First-principles data

According to HSE06, the (001) surface of rock-salt CaS (space group Fm-3m) (5.6 Å film) has an ionization potential of 5.5 eV.
At the LDA level, the neutral O vacancy (V_{O}) (next to 2 Ta) in ordered KTa0.5Nb0.5O3 (space group P4/mmm, tetragonal) (supercell size: 30 atoms, reference: pure elements) shows a defect formation energy of 6.2 eV.
According to LDA, a freestanding sheet of ordered Zr0.5Ti0.5Te2 (space group P2/m, monoclinic) (2-layer stack) (remark: doubtful) has a density of states within about 0.2 eV of the Fermi level of 0.355 states/eV per atom.
According to r2SCAN+D3(BJ), ZrPtS2Se2 (space group Pm, monoclinic) has a lattice constant a of 5.953 Å, a lattice constant b of 3.673 Å, a lattice constant c of 6.040 Å, a density of 6.397 g/cm³, a mean distance to the nearest neighbour of 2.469 Å and a β of the conventional cell of 91.94 °.
According to LDA (VWN), a (111)-oriented surface of L12 VPt3 (slab thickness = 13.6 Å) has a net moment of 0.3 μB per atom.
According to LDA, the neutral N vacancy (V_{N}) (site 2 of 8) in ordered Ge2.5Si0.5N4 (space group Pm, monoclinic) (supercell size: 28 atoms, reference: pure elements) (remark: doubtful: it includes the strain energy of another functional's geometry) has a defect formation energy of 4.4 eV.
According to GGA-PBE, a neutral Se-on-Te antisite (6-fold site) in a sheet of Sc2SeTe2 (35-atom cell, from the pure elements) (remark: doubtful: it includes the strain energy of another functional's geometry) has a defect formation energy of -0.7 eV.
At the LDA level, TiCo2Mn (space group Fm-3m) shows a net moment of 1.2 μB per atom.
At the MACE-MPA-0 (machine-learned potential) level, ordered Mg0.75Zn0.25O (space group Pm-3m, cubic) shows a volume of 10 Å³ per atom.
At the LDA level, the (100) surface of LiMnAs (space group P4/nmm) (5.7 Å film) (remark: not the ground state; doubtful: it includes the strain energy of another functional's geometry) shows a surface energy of 1.0 J/m².
In experiments on HgAs2O6 (P-31m), the volume is 11.28 Å³/atom (293 K, diffraction). At the GGA-PBE level, HgAs2O6 (space group P-31m, trigonal) shows a volume of 12 Å³ per atom.
Experimentally, MgTiO3 (R-3) has a volume of 10.26 Å³/atom (diffraction). According to MACE-MPA-0 (machine-learned potential), MgTiO3 (space group C2/m) has a volume of 11 Å³ per atom.
In experiments on InSb (F-43m), the ionisation energy is 4.77 eV (photothreshold). According to HSE06, a (11-20)-oriented surface of wurtzite indium antimonide (space group P63mc, hexagonal) (slab thickness = 11.4 Å) has an ionization potential of 5.1 eV.
According to HSE06, InGa2ScO6 (space group Cm) has a calculated band gap of 4.3 eV.
According to GGA-PBE, the (010) surface of SnS (space group Pnma) (8.1 Å film) (remark: doubtful: it includes the strain energy of another functional's geometry) has a surface energy of 0.3 J/m².
At the GGA-PBEsol level, ordered Ta0.5Nb0.5Te0.5Se3.5 (space group P1, triclinic) shows a volume of 23 Å³ per atom.
According to HSE06@PBE, O-site N (N_{O}) (site 1 of 2) in Li2ZrWO6 (space group R3, rhombohedral) (dopant: N, 8.33%) has a calculated widest gap near the Fermi level of 2.056 eV, a calculated gap between filled and empty levels of 1.343 eV, a net spin moment of the cell of 1 μB and a largest spin moment on one atom of 0.248 μB.
According to PET-MAD-S 1.6 (machine-learned potential), a neutral Ge vacancy (next to 2 Ge, 4 Si, 4 Ti and 2 W) in WTiSiGe (space group Pmm2) (32-atom cell, from the pure elements) has a defect formation energy of 1.8 eV.
At the rev-vdW-DF2 level, Bi-site Pb (Pb_{Bi}) (site 1 of 3) in nevskite (bismuth monoselenide) (space group P-3m1, trigonal) (1 of 18 replaced) (remark: doubtful) shows a net spin moment of the cell of 0.480 μB and a largest spin moment on one atom of 0.035 μB.
As measured, ZrO2 (amorphous) has a mean surface energy of 0.5 J/m² (surface in air, drop solution calorimetry). At the MACE-MPA-0 (machine-learned potential) level, a (100)-oriented surface of anatase-type zirconia (slab thickness = 10.1 Å) shows a surface energy of 0.9 J/m².
At the GGA-PBE level, a neutral O vacancy in HfSiO4 (space group I41/amd) (36-atom cell) shows a mean outward shift of the defect site's first shell of neighbours of -0.219 Å and a largest shift of a host atom of 0.229 Å.
At the GGA-PBEsol level, Sn-site Sb (Sb_{Sn}) in Cs2SnBrI5 (space group I4mm, tetragonal) (1 of 4 replaced) (remark: doubtful: the moment doesn't fit the electron count, so bands are partly filled on this k-mesh) shows a net spin moment of the cell of 0.737 μB and a largest spin moment on one atom of 0.088 μB.
At the PBE+D3 level, K9Te3H2F (space group P-3m1) shows a calculated widest gap near the Fermi level of 3.076 eV and a calculated gap between filled and empty levels of 3.076 eV.
As measured, MoSe2 (P63/mmc) has a = 3.29, c = 12.92 Å (powder XRD). According to PBE+D3(BJ), 2H-molybdenum diselenide (space group P63/mmc, hexagonal) has a lattice constant a of 3.277 Å and a lattice constant c of 12.73 Å.
At the r²SCAN level, W4NbMoC6 (space group Cm) shows a density of states within about 0.4 eV of the Fermi level of 0.272 states/eV per atom and an energy of mixing from W2MoC3 and W2NbC3 in the Cm structure of -0.705 meV/atom.
In experiments on Hf5Ga3 (P63/mcm), a = 7.962, c = 5.677 Å (diffraction). According to GGA-PBEsol, Hf5Ga3 (space group P63/mcm, hexagonal) has a lattice constant a of 7.939 Å and a lattice constant c of 5.631 Å.
According to r²SCAN, a freestanding sheet of iron selenide (space group P4/nmm, tetragonal) (3-layer stack) (remark: doubtful) has a density of states within about 0.2 eV of the Fermi level of 0.709 states/eV per atom.
At the HSE06@PBE level, a (0001)-oriented surface of α-quartz germanium dioxide (space group P3121, trigonal) (slab thickness = 7.5 Å) shows an ionization potential of 9.6 eV.
According to HSE06, germanium-I has a calculated band gap of 0.3 eV.
At the PBEsol+D3 level, a neutral Al-on-P antisite defect (Al_{P}) (site 7 of 7) in GaAl6P7 (space group Cm, monoclinic) (supercell size: 42 atoms, reference: pure elements) (remark: doubtful: it includes the strain energy of another functional's geometry) shows a defect formation energy of 4.4 eV.
At the GGA-PBE level, Al substituting for In (next to 4 In and 8 Pd) in Pd5In3 (space group Pbam) (16.7% Al) shows a density of states within about 0.4 eV of the Fermi level of 0.345 states/eV per atom.
According to LDA, a freestanding sheet of BiSbSeTe2 (space group Pm, monoclinic) (2-layer stack) (remark: doubtful) has an ionization potential of 5.1 eV.